| compound | symmetry | system | theory | result | observed |
|---|---|---|---|---|---|
| MgCdTe<sub>2</sub> | No. 31 | - | PET-OMat-S (machine-learned potential) | Tr(κ<sub>L</sub>)/3 at 300 K 4.140 W/m-K; average κ<sub>L</sub> at 300 K (isotopically pure) 4.218 W/m-K | - |
| LaAlF<sub>6</sub> | No. 225 | - | r2SCAN | D<sub>calc</sub> 3.275 g cm⁻³; ⟨d<sub>NN</sub>⟩ 1.873 angstrom; lattice parameter a 8.280 angstrom; average distance from the La site to its 6 nearest neighbors 2.332 angstrom | - |
| LiYPtSn | No. 216 | - | r2SCAN | lattice parameter a 6.704 angstrom; D<sub>calc</sub> 9.030 g cm⁻³; ⟨d<sub>NN</sub>⟩ 2.903 angstrom | - |
| CdHg3ZnSe5 | Imm2 | at 2 GPa | PBEsol | atomic volume 26.4 A^3/atom | - |
| BaSr3Zn2 | P4mm | +2% uniaxial strain along [001], other dimensions held | PBEsol | lowest optical phonon frequency at Γ (imaginary shown as negative) 30.38 1/cm | - |
| HfO2 | P42/nmc | +5.4% shear strain between [001] and [110] | HSE06 | calculated band gap E<sub>g</sub> 6.43 eV | HfO2 (phase not stated): band gap 6.0 eV (gate dielectric) |
| NiPd<sub>5</sub> | No. 65 | - | r2SCAN | atomic volume 14.3 A^3/atom | - |
| stannic oxide | No. 61 | - | r2SCAN | atomic volume 10.9 A^3/atom | SnO2 (P42/mnm): volume 11.91 Å³/atom (diffraction) |